Crystal & Space group & Case & Functional & Remark & Result & expt. \\
\hline
LaHfP2 & R-3m & neutral La vacancy, 28-atom cell, from the pure elements & MS-PBEl & doubtful: it includes the strain energy of another functional's geometry & defect formation energy 3.9 eV & - \\
LuVO3 & Pnma & (100) surface, 8.3 Å film & HSEsol & doubtful: this k-mesh is coarse for a metal & IP 4.9 eV & - \\
Nb$_2$Rh$_9$Zn & #123 & titanium on the niobium site ($\mathrm{Ti_{Nb}}$), 25% Ti substitution & GGA-PBEsol & - & DOS near E$_F$ (about ±0.4 eV) 0.865 states/eV per atom & - \\
high-pressure clinoenstatite (magnesium metasilicate) & #15 & chromium on the silicon site ($\mathrm{Cr_{Si}}$), site fraction 1/8 & r²SCAN & doubtful: two programs disagree under PBEsol & largest local spin magnetic moment μ$_{spin}$ 1.565 μB & - \\
L10 FeNi & #123 & - & GGA-PBEsol & - & a-axis lattice constant 2.468 Å; length of lattice vector c 3.533 Å & a = 2.533, c = 3.582 Å (tetrataenite, tetraauricupride type, primitive tetragonal cell, Z=1) \\
(11-20)-oriented magnesium nitride surface & #167 & film thickness 8.1 Å & r²SCAN & - & EA 2.2 eV & - \\
Co$_6$Si$_4$Zr & #187 & neutral silicon antisite on the cobalt site ($\mathrm{Si_{Co}}$) (12-fold site), 33-site supercell, all Δμ = 0 relative to the elemental phases & PET-OMat-S (machine-learned potential) & - & defect formation energy 1.0 eV & - \\
SiSn$_2$Ti$_3$Zr$_3$ & #189 & - & GGA-PBEsol & - & DOS near E$_F$ (about ±0.4 eV) 0.660 states/eV per atom & - \\
(11-20)-oriented Ba$_6$Pd$_2$Zn surface & #162 & film thickness 7.9 Å & MACE-MPA-0 (machine-learned potential) & - & surface energy per unit area 0.3 J m⁻² & - \\
NiRuSi & #156 & - & optPBE-vdW & doubtful: it includes the strain energy of another functional's geometry & formation energy per atom -0.3 eV atom⁻¹ & - \\
Ni3Sn & I4/mmm & (100) surface, 7.5 Å film & DFT-LDA & - & electron work function 4.8 eV & - \\
chalcopyrite CuInSe2 & I-42d & Pd substituting for In, 1 in 8 & HSE & - & calculated largest spacing between adjacent energy levels near the Fermi level 0.360 eV; calculated E$_{gap}$ (HOMO-LUMO) 0.000 eV & undoped CuInSe2 (chalcopyrite, I-42d): band gap 1.04 eV (single crystal, 300 K, spectroscopic ellipsometry) \\
LiO2Cl & P42/ncm & sheet, 3 layers & HSE06+D3 & - & EA 1.2 eV & - \\
(110)-oriented AlMgPdPt surface & #216 & film thickness 13.1 Å & HSE & - & calculated bandgap 0.0 eV & - \\
W6Ag & R-3 & (10-10) surface, 10.3 Å film & HSE & - & DOS near E$_F$ (about ±0.2 eV) 0.522 states/eV per atom & - \\
AsGa$_6$In$_2$Se$_7$ & #1 & middle dopant pair & HSE06+D3(BJ) & doubtful: it includes the strain energy of another functional's geometry & energy of the pair relative to the two isolated defects -0.204 eV & - \\
In$_3$La$_3$Rh$_2$ & #189 & - & SevenNet-0 (machine-learned potential) & - & Hill-averaged shear modulus G$_H$ 15.89 GPa; Young's modulus E in the Hill approximation 44.07 GPa; elastic stiffness coefficient c$_{11}$ 93.49 GPa; elastic stiffness coefficient c$_{12}$ 61.42 GPa; elastic stiffness coefficient c$_{13}$ 54.04 GPa; elastic stiffness coefficient c$_{33}$ 71.15 GPa & - \\
Ca2MgZnBi4 & I-4m2 & neutral Ca vacancy, 32-atom cell & r²SCAN & doubtful & DOS near E$_F$ (about ±0.4 eV) 0.258 states/eV per atom & - \\
NbTe$_8$Zr$_3$ & #166 & antimony on the niobium site ($\mathrm{Sb_{Nb}}$), site fraction 1/4 & rev-vdW-DF2 & - & DOS near E$_F$ (about ±0.4 eV) 0.442 states/eV per atom & - \\
CuHf$_4$Pd & #123 & neutral palladium vacancy ($\mathrm{V_{Pd}}$), 54 atoms per supercell & MS-PBEl & - & DOS near E$_F$ (about ±0.4 eV) 0.652 states/eV per atom & - \\
HfPd$_2$Pt & #123 & - & rMS-RPBEl & - & DOS near E$_F$ (about ±0.4 eV) 0.259 states/eV per atom & - \\
AgAsIn$_2$Te$_2$ & #119 & - & r²SCAN & - & D$_{calc}$ 5.759 g/cm³; mean nearest-neighbor separation 2.722 Å; mean interatomic distance between silver and its 4 nearest neighbouring atoms 2.774 Å & - \\
Co3NiCu10 & C2 & - & MACE-MPA-0 (machine-learned potential) & - & average volume per atom 12 Å³ per atom & - \\
C$_3$GaNSi$_3$ & #6 & zinc on the gallium site ($\mathrm{Zn_{Ga}}$), site fraction 1/4 & B3PW91 & doubtful: the moment doesn't fit the electron count, so bands are partly filled on this k-mesh & calculated largest spacing between adjacent energy levels near the Fermi level 3.172 eV; calculated E$_{gap}$ (HOMO-LUMO) 0.000 eV; total spin magnetic moment of the cell 0.750 μB; largest local spin magnetic moment μ$_{spin}$ 0.168 μB & - \\